OsO2 [P42/mnm], V substituting for Os, 1 in 8 / DFT (PBEsol) / lattice constant a: 4.488 Å / lattice constant c: 3.144 Å / mean distance from the doped site to its 6 nearest neighbours: 1.939 Å / change in volume per atom: -0.785 %
double perovskite NbScBa2O6 [No. 225], La_Ba center, substitution level 1/6 / DFT-LDA / lattice constant a: 8.118 Å / mean distance from the doped site to its 12 nearest neighbours: 2.804 Å / change in volume per atom: -1.033 %
HfNBr (hafnium nitride bromide), Se_Br center in a sheet, substitution level 1/8 / DFT (PBEsol) / lattice constant a: 3.576 Å / height between the outermost atoms: 6.522 Å / mean distance from the doped site to its 6 nearest neighbours: 2.990 Å / change in area per atom: -0.426 %
C15 Co2Sc, Zr_Sc center, 12.5% Zr doping / DFT (PBE) / lattice constant a: 6.892 Å / mean distance from the doped site to its 16 nearest neighbours: 2.891 Å / change in volume per atom: 0.057 %
orthorhombic WTaO4 [No. 65], N_O center (next to 1 Ta and 2 W), 6.25% N doping / DFT-LDA (remark: doubtful: the cells may differ in a second way, such as a distortion that only some of them made, so their differences needn't come from the stated change) / lattice constant a: 6.878 Å / lattice constant b: 6.950 Å / lattice constant c: 2.827 Å / mean distance from the doped site to its 3 nearest neighbours: 1.948 Å / change in volume per atom: 0.828 %
rhombohedral RuBiO3 [No. 161], Hf_Bi center, substitution level 1/6 / DFT (PBE) / lattice constant a: 5.769 Å / lattice constant c: 12.63 Å / mean distance from the doped site to its 6 nearest neighbours: 2.156 Å / change in volume per atom: -1.693 %
HfZr2S6 [P-3m1] / r2SCAN meta-GGA / lattice constant a: 4.701 Å / lattice constant c: 9.151 Å / density: 5.245 g/cm³ / mean distance to the nearest neighbour: 2.556 Å / shortest distance between two atoms: 2.526 Å
monoclinic AlGa5Sb6 [No. 3] / r2SCAN meta-GGA / lattice constant a: 6.142 Å / lattice constant b: 6.145 Å / lattice constant c: 9.710 Å
T2-Al2MgC2 [No. 164] / r2SCAN meta-GGA / lattice constant a: 3.370 Å / lattice constant c: 5.773 Å [experiment: a = 3.377 Å]
AuBe5-type ZrNi5 [F-43m], Ti substituting for Zr, 1 in 4 / DFT (PBE) / lattice constant a: 6.671 Å / mean distance from the doped site to its 16 nearest neighbours: 2.762 Å / change in volume per atom: -1.472 %
HfZrC2 [R-3m] / DFT (PBEsol) / lattice constant a: 3.282 Å / lattice constant c: 16.07 Å / density: 9.762 g/cm³ / mean distance to the nearest neighbour: 2.317 Å / shortest distance between two atoms: 2.313 Å
trigonal Sn4Ti4AsSe15 [No. 156] / PBE+D3(BJ) / lattice constant a: 7.377 Å / lattice constant c: 11.74 Å
IrCuAl4 [I422] / r2SCAN meta-GGA / lattice constant a: 6.023 Å / lattice constant c: 4.963 Å
hexagonal CaCdPCl [No. 187] / DFT (PBE) / lattice constant a: 4.635 Å / lattice constant c: 5.957 Å / density: 3.280 g/cm³ / mean distance to the nearest neighbour: 2.676 Å / mean distance from P to its 5 nearest neighbours: 2.797 Å
cubic Ca3CTe [No. 221], Bi_Te center, substitution level 1/7 / DFT (PBE) / lattice constant a: 5.029 Å / mean distance from the doped site to its 12 nearest neighbours: 3.519 Å / change in volume per atom: -0.252 %
rhombohedral Ti4TaC5 [No. 166], N_C center (site 2 of 3), 6.67% N doping / DFT (PBEsol) / lattice constant a: 3.063 Å / lattice constant c: 37.32 Å / mean distance from the doped site to its 6 nearest neighbours: 2.189 Å / change in volume per atom: -0.314 %
Na3LiBr4 [P-43m] / DFT (PBE) / lattice constant a: 6.437 Å / density: 2.463 g/cm³ / mean distance to the nearest neighbour: 2.691 Å / mean distance from Br to its 4 nearest neighbours: 2.792 Å
tetragonal SnHf2SiO8 [No. 119] / DFT-LDA / lattice constant a: 6.631 Å / lattice constant c: 6.323 Å
monoclinic BiK2SbTe4 [No. 12] / DFT (PBEsol) / lattice constant a: 16.57 Å / lattice constant b: 4.468 Å / lattice constant c: 7.725 Å / density: 5.402 g/cm³ / mean distance to the nearest neighbour: 3.185 Å / β of the conventional cell: 98.87 °
ZrTiSi2 [P21/m], Ta substituting for Zr, 12.5% Ta / DFT-LDA / lattice constant a: 5.092 Å / lattice constant b: 3.667 Å / lattice constant c: 6.660 Å / mean distance from the doped site to its 7 nearest neighbours: 2.656 Å / change in volume per atom: -1.071 %
trigonal GaIn3Se3S [No. 156], C_Ga center, substitution level 1/4 / PBE+D3(BJ) / lattice constant a: 3.918 Å / lattice constant c: 16.18 Å / mean distance from the doped site to its 4 nearest neighbours: 2.008 Å / change in volume per atom: -1.909 %
cubic Cs2SiF6 (cesium hexafluorosilicate) [No. 225] / r2SCAN meta-GGA / lattice constant a: 8.885 Å [experiment: a = 8.89 Å]
In3GaN4 [P-43m] / DFT (PBEsol) / lattice constant a: 4.864 Å
SnSe2 (tin diselenide), freestanding sheet, at an in-plane biaxial strain of +0.5% / DFT (PBE) / lattice constant a: 3.888 Å / height between the outermost atoms: 3.172 Å
rhombohedral PbSiGe2 [No. 160] / DFT (PBE) / lattice constant a: 4.227 Å / lattice constant c: 21.11 Å
monoclinic AlSc4N5 [No. 12] / DFT (PBE) / lattice constant a: 10.39 Å / lattice constant b: 3.136 Å / lattice constant c: 7.682 Å / density: 4.207 g/cm³ / mean distance to the nearest neighbour: 2.187 Å / β of the conventional cell: 119.2 °
Sc2InGaN4 [P21/m], Cd substituting for Ga, 1 in 4 / DFT (PBEsol) / lattice constant a: 5.477 Å / lattice constant b: 3.178 Å / lattice constant c: 10.53 Å / mean distance from the doped site to its 6 nearest neighbours: 2.299 Å / change in volume per atom: 1.969 %
O2-LiCoO2 [P63mc] / DFT (PBEsol) / lattice constant a: 2.801 Å / lattice constant c: 9.394 Å / density: 5.092 g/cm³ / mean distance to the nearest neighbour: 1.943 Å / shortest distance between two atoms: 1.907 Å [experiment: a = 2.806, c = 9.52 Å (O2); LiCoO2 (layered, R-3m): density 5.1 g/cm³ (theoretical density)]
D022 tantalum trialuminide, Ti_Ta center, substitution level 1/9 / DFT (PBEsol) / lattice constant a: 3.828 Å / lattice constant c: 8.514 Å / mean distance from the doped site to its 12 nearest neighbours: 2.798 Å / change in volume per atom: -0.008 %
D0a Ni3Ta, Hf_Ta center, substitution level 1/8 / DFT (PBE) / lattice constant a: 4.247 Å / lattice constant b: 5.132 Å / lattice constant c: 4.572 Å / mean distance from the doped site to its 12 nearest neighbours: 2.648 Å / change in volume per atom: 0.677 %
Sn2Si3Ge5 [I-4m2], B substituting for Si (site 1 of 2), 1 in 9 / DFT (PBEsol) / lattice constant a: 4.026 Å / lattice constant c: 28.88 Å / mean distance from the doped site to its 4 nearest neighbours: 2.155 Å / change in volume per atom: -2.716 %
TiRuO4 [P-421m] / DFT (PBE) / lattice constant a: 4.665 Å / lattice constant c: 5.879 Å / density: 5.528 g/cm³ / mean distance to the nearest neighbour: 1.946 Å / shortest distance between two atoms: 1.945 Å